r²SCAN gives B2 CdSc (space group Pm-3m, No. 221) a volume of 22 Å³/atom.
PET-MAD-S 1.6 (machine-learned potential) predicts that NbPtRuTi (space group P4mm, No. 99) has a volume of 16 Å³/atom.
LDA predicts that LaCu2 (space group P6/mmm) has a volume of 19 Å³/atom. Experiment gives it a volume of 20.76 Å³/atom (diffraction).
EAM (force field) gives face-centered cubic aluminium a volume of 17 Å³/atom. Experimentally, it has a volume of 16.60 Å³/atom (diffraction).